Computed values

Formula  Space group  System  Theory  Remark  Result  expt.
tetragonal Zn<sub>3</sub>CoTi<sub>4</sub>  #123  neutral Co on the Zn site (next to 8 Ti and 6 Zn), 32 atoms per supercell, pure elements as reference  GGA-PBEsol  doubtful  defect formation energy -0.14 eV  -
monoclinic ordered GaP<sub>0.75</sub>Sb<sub>0.25</sub> (010)  #8  4.0 Å thick layer  HSE  -  mean distance to the nearest neighbour 2.333 Å; distance between the film's outermost nuclei 3.255 Å; shortest distance between two atoms 2.289 Å  -
Ac4Cu3AgO4SeS3  Cm  -  r²SCAN  -  volume 19.0 Å³/atom  -
trigonal Al<sub>5</sub>InP<sub>4</sub>Sb<sub>2</sub>  #156  neutral Al on the Sb site (next to 1 Al and 3 In), 48 atoms per supercell, pure elements as reference  r2SCAN+SOC  doubtful: it includes the strain energy of another functional's geometry  defect formation energy 0.49 eV  -
orthorhombic Al<sub>2</sub>ZnAu<sub>2</sub>  #59  -  r2SCAN+D3(BJ)  -  density of states within about 0.2 eV of the Fermi level 0.221 states/eV per atom  -
cubic NiLuLiGe  #216  neutral Lu vacancy defect, 32 atoms per supercell, pure elements as reference  HSE  doubtful: it includes the strain energy of another functional's geometry  defect formation energy 0.72 eV  -
Nb2SSeTe2  P3m1  neutral Se vacancy, 24-atom cell  r2SCAN-L  doubtful: the cells may differ in a second way, such as a distortion that only some of them made, so their differences needn't come from the stated change  density of states within about 0.4 eV of the Fermi level 0.537 states/eV per atom  -
Sc3Zn2In  P4/mmm  (110) surface, 11.7 Å film  r²SCAN  -  surface energy 1.32 J/m2  -
cubic dititanium carbide  -  -  HSE  -  density of states within about 0.4 eV of the Fermi level 0.328 states/eV per atom  -
chalcopyrite-type zinc silicon phosphide  -  Rh-on-Zn substitution, 1 in every 8 substituted  HSE  -  calculated gap between filled and empty levels 0.000 eV  -
Ir7Rh3  C2/m  (010) surface, 3.8 Å film  HSE03  -  work function 5.65 eV  -
monoclinic dithallium tritelluride  #12  Br-on-Te substitution (4-fold site), 1 in every 18 substituted  HSE  -  calculated widest gap near the Fermi level 0.324 eV; calculated gap between filled and empty levels 0.000 eV  undoped Tl2Te3 (C2/c): band gap 0.68 eV
monoclinic TiSb<sub>3</sub>P  #6  -  HSE  -  volume 23.5 Å³/atom  -
Sr2HfCoO6  I4/mmm  N substituting for O, 1 in 18  GGA-PBEsol  -  density of states within about 0.4 eV of the Fermi level 0.316 states/eV per atom; spin polarisation near the Fermi level -62.90 %; net spin moment of the cell 4 μB; largest spin moment on one atom 0.861 μB  -
rhombohedral MoNb<sub>2</sub>Ta<sub>2</sub>Se<sub>10</sub>  #160  neutral Se vacancy defect (site 2 of 10), periodic cell with 45 atoms  r2SCAN+D3(BJ)-ATM  -  density of states within about 0.4 eV of the Fermi level 0.525 states/eV per atom  -
monoclinic Nb<sub>2</sub>S  #12  -  PET-OMat-S (machine-learned potential)  -  energy of formation -0.66 eV/atom  -